Simulation summary

- Al₂NP [Pmc2₁], (010) plane strained biaxially by -3%: r²SCAN minimum optical phonon frequency ω_min at the Γ point (imaginary modes negative) 144.2 1/cm, average lattice thermal conductivity at 300 K 66.47 W/(m·K), mean κ_lat of the monoisotopic crystal at T = 300 K 66.48 W/(m·K)
- GeS₂ [P2₁/c]: HSE06+D3(BJ) average volume per atom 23.2 Å³ per atom; vs experiment: GeS2 (I-42d): volume 22.88 Å³/atom (diffraction)